DFT results

[DFT (r2SCAN)] Ba₂Ag₃Sn₅ [C222], lanthanum dopant on a barium site, 1/6 substitution: substitution energy = 0.53 eV
[r2SCAN+rVV10] CoPt2Ni3 [P-3m1], (10-10) surface, 4.6 Å film: net moment = 0.93 μB per atom
[hybrid DFT (HSE06)] SrPt₂CuSi₂, (10-10)-oriented film, roughly 11 angstroms thick, using the ordered phase's crystallographic axes: computed band gap = 0.00 eV
[hybrid DFT (HSE06)] Ta₃B₂ [P4/mbm], (101) facet, thickness t = 4.3 Å: density of states within about 0.2 eV of the Fermi level = 0.480 states/eV per atom
[MACE-MPA-0 (machine-learned potential)] Pd₇Au₅ [C2/m]: volume = 16.6 Å³ per atom
[DFT-PBEsol] Ba₂ZnSn [Fm-3m]: bulk modulus = 28 GPa
[HSE06+D3] In₃Ga₃S₂Te₄ [Cm], nanosheet, 2 layers thick: electron affinity = 3.79 eV
[DFT (r2SCAN)] Sr₂Pd₃ZnSi₄ [C222], lead dopant on a silicon site (site 3 of 3), 1/12 substitution: substitution energy = 0.18 eV
[r2SCAN+rVV10] CrCuAl [P4/nmm]: computed band gap = 0.00 eV
[hybrid DFT (HSE06)] Ca2Pd6Sb [C2/m] (remark: doubtful: it includes the strain energy of another functional's geometry): energy of formation = -0.75 eV per atom
[hybrid DFT (HSE06)] monoclinic MgWO₄, bismuth dopant on a magnesium site, 1/4 substitution: computed widest gap near the Fermi level = 2.564 eV, computed gap between filled and empty levels = 0.759 eV, net spin moment of the cell = 1 μB, largest spin moment on one atom = 0.483 μB [experiment: undoped MgWO4 (wolframite, monoclinic, P2/c): band gap = 4.06 eV]
[hybrid DFT (HSE06)] MoNCl₃ [P-1]: computed band gap = 2.69 eV
[DFT-PBEsol] SrAl [Cmcm], neutral strontium-site vacancy, Al-rich environment, 32 atoms per supercell: defect formation energy = 0.92 eV
[HISS] HfZr₄Ag [P4/mmm], (110) facet, thickness t = 4.4 Å (remark: doubtful: it includes the strain energy of another functional's geometry): surface energy = 1.52 J/m²
[BEEF-vdW] GaAlB2P4 [Cm], (010) surface, 7.0 Å film: computed band gap = 0.85 eV
[DFT (LDA)] HgZn₄S₂Te₃ [R3m], neutral tellurium-on-mercury antisite defect, 40-atom supercell, referenced to the pure elements (remark: doubtful: it includes the strain energy of another functional's geometry): defect formation energy = 1.90 eV
[PET-OMat-S (machine-learned potential)] zinc-blende AlSb, hafnium dopant on an aluminum site, 1/27 substitution: substitution energy = 1.19 eV
[DFT (r2SCAN)] Au₄Ag₃CdIn [Cm] (remark: doubtful): energy of mixing from Au4Ag3In2 and Au4Ag3Cd2 in the C2/m structure = 4.619 meV/atom
[vdW-DF2] Sc₄Al₄SO₁₁ [P1], distant pair (remark: doubtful: it includes the strain energy of another functional's geometry): interaction energy of the pair (negative for attraction) = -0.412 eV
[DFT (r2SCAN)] MgMnVP₂O₈F₂ [P-1], neutral phosphorus-site vacancy, periodic cell with 30 atoms: mean outward shift of the defect site's first shell of neighbours = 0.220 Å, largest shift of a host atom = 0.390 Å
[r2SCAN+rVV10] Ti₂Co₄GaAl [P4/mmm], mercury dopant on an aluminum site, 1/4 substitution: density of states within about 0.4 eV of the Fermi level = 0.456 states/eV per atom, spin polarisation near the Fermi level = 47.70 %, net spin moment of the cell = 7.378 μB, largest spin moment on one atom = 0.825 μB
[hybrid DFT (HSE06)] Sn₂SiGe₃ [I-4m2]: computed band gap = 0.39 eV
[EV93] Zn₃TeSe₂ [I2₁2₁2₁]: computed band gap = 1.02 eV
[r2SCAN+rVV10] ZnMoN₂ [P6₃/mmc]: energy of formation = -0.49 eV per atom
[HSE12s] Fe5Sn [C2/m], (110) surface, 14.2 Å film: computed band gap = 0.00 eV
[DFT (r2SCAN)] LaIrAl₃, (100)-oriented film, roughly 9 angstroms thick (remark: doubtful): density of states within about 0.2 eV of the Fermi level = 0.583 states/eV per atom
[DFT-PBEsol] PdFeOTe [P4/nmm], (100) facet, thickness t = 5.8 Å: mean distance to the nearest neighbour = 2.276 Å, distance between the film's outermost nuclei = 3.841 Å, shortest distance between two atoms = 1.916 Å
[rVV10] AuInTe₂ [Pccm]: computed band gap = 0.20 eV
[DFT (r2SCAN)] Ti₂NbSb, (110)-oriented film, roughly 10 angstroms thick, using the ordered phase's crystallographic axes: density of states within about 0.2 eV of the Fermi level = 0.866 states/eV per atom
[hybrid DFT (HSE06)] Au₂InSn [Pmmn], (100) facet, thickness t = 8.5 Å (remark: doubtful: it includes the strain energy of another functional's geometry): surface energy = 0.75 J/m²
[DFT-PBEsol] SrTaF₇ [P2₁/m], (010) facet, thickness t = 10.8 Å: computed band gap = 5.26 eV
[DFT (r2SCAN)] K₃In₂Br₅ [I4/mmm], (110) facet, thickness t = 13.0 Å: computed band gap = 2.84 eV